1. YTh2B6C3 in P6/mmm: DFT (r2SCAN) V/N 11.9 A^3/atom
2. SnPdTi2 in I4/mmm, No. 139: DFT (r2SCAN) V/N 17.2 A^3/atom
3. eta-Ni2Mo4C: DFT (r2SCAN) V/N 12.7 A^3/atom
4. AgCs2Sb in Cmcm, No. 63: r2SCAN+rVV10 V/N 40.8 A^3/atom
5. Ba2Mg3Au2 in C2/m: DFT (r2SCAN) V/N 28.8 A^3/atom
6. SnMgCu2Te4 in Pmn2_1, No. 31: r2SCAN+rVV10 V/N 29.5 A^3/atom
7. KHAs2O6 in P2_1/c, No. 14: DFT (r2SCAN) V/N 13.4 A^3/atom [expt.: volume = 13.29 Å³/atom (293 K, diffraction)]
8. Ag2BiAuCl6 in P1: r2SCAN+rVV10 V/N 26.6 A^3/atom